When La2MnAlO6 in P4/mmm (at 4 GPa) is calculated with DFT (PBEsol), the lattice parameter along the a axis is 3.791 Å, the c lattice constant is 7.522 Å, the mass density is 6.999 g/cm3, the nearest-neighbor distance averaged over all atoms is 2.036 Å, the minimum first-shell coordination distance d_min of Mn is 1.896 Å and the distance from manganese to the furthest atom in its first coordination sphere is 1.911 Å.
When hexagonal ZrSiC₂ in P6₃mc, No. 186 is calculated with DFT (PBEsol), the calculated band-gap energy is 0.64 eV.
When monoclinic ScLuSi₂O₇ in C2, No. 5 is calculated with DFT (r2SCAN), the calculated band-gap energy is 5.24 eV.
When SiGe5N8 in Pm (-0.75% uniaxial strain along [001]) is calculated with PET-OMat-S (machine-learned potential), the V/N is 12.3 Å^3/atom.
We ran rev-vdW-DF2 on orthorhombic silicon(IV) selenide in Ibam, No. 72 (-0.75% biaxial strain in the (001) plane) and found that its effective mass of electrons is 0.56 m_0.
When rhombohedral TaAg₂AsO₆ in R-3, No. 148 is calculated with DFT (PBE), the effective mass of electrons is 0.49 m_0.
We ran PBE+D4 on tetragonal In₂CaSi₂ in P4mm, No. 99 (+1.5% uniaxial strain along [001], other dimensions held) and found that its DOS within ~0.2 eV of E_F is 0.168 states/eV per atom, its energy relative to the unstrained structure is 1.099 meV/atom and its uniaxial tensile stress (negative in compression) is 0.909 GPa.
When orthorhombic Nb₃HfO₈ in Immm, No. 71 (+3.6% biaxial strain in the (010) plane, other dimensions held) is calculated with DFT (PBEsol), the DOS within ~0.4 eV of E_F is 0.514 states/eV per atom.
We ran DFT-LDA on trigonal CdGe₂I₆ in P-3m1, No. 164 (+2.25% shear strain between [11-20] and [1-100]) and found that its harmonic average of the effective mass of holes over crystal directions is 0.925 m_0, its energy relative to the unstrained structure is 0.852 meV/atom and its stress in shear is 0.359 GPa.
When wurtzite CdSe in P63mc is calculated with DFT-LDA, the bulk modulus B_0 is 58 GPa. When CdSe (P63mc) is measured, the bulk modulus is 53.4 GPa.
When MnCoSn4 in I422 is calculated with DFT (PBEsol) (remark: not the ground state), the DOS within ~0.2 eV of E_F is 0.726 states/eV per atom, the spin polarisation of the electronic states near the Fermi level is -34.81 % and the maximum atom-resolved spin moment is 2.566 Bohr magnetons.
We ran MACE-MPA-0 (machine-learned potential) on NiAs-type CrSb in P63/mmc and found that its V/N is 21.2 Å^3/atom. When CrSb (P63/mmc) is measured, the volume is 19.88 Å³/atom (diffraction).
When tetragonal Ni₉Fe₂Mn in P4/mmm, No. 123 (+0.5% biaxial strain in the (001) plane) is calculated with DFT (PBEsol), the lattice strain Δd/d_0 of the (001) planes is -0.576 %.
We ran CHGNet 0.3.0 (machine-learned potential) on wurtzite zinc(II) selenide and found that its elastic stiffness constant C44 is 15.84 GPa, its Poisson's ratio (Hill) is 0.333, its isotropic aggregate V_P is 3.706 km s⁻¹, its v_t (polycrystal) is 1.856 km s⁻¹ and its elastic Debye temperature θ_D is 215.8 K. Experimentally, ZnSe (F-43m) has a Poisson's ratio of 0.28 (polycrystal, CVD), a longitudinal speed of sound of 4.37 km/s and a transverse speed of sound of 2.46 km/s. Experimentally, ZnSe (cubic, F-43m) has a Debye temperature of 270 K (single crystal).
We ran DFT (PBE) on tetragonal TiWO₄ in I-4m2, No. 119 and found that its ΔE_f is -2.36 eV atom⁻¹.
We ran PET-MAD-S 1.6+D3(BJ) (machine-learned potential) on cubic hafnium orthosilicate in F-43m, No. 216 and found that its V/N is 22.8 Å^3/atom. When HfSiO4 (I41/amd) is measured, the volume is 10.73 Å³/atom (diffraction).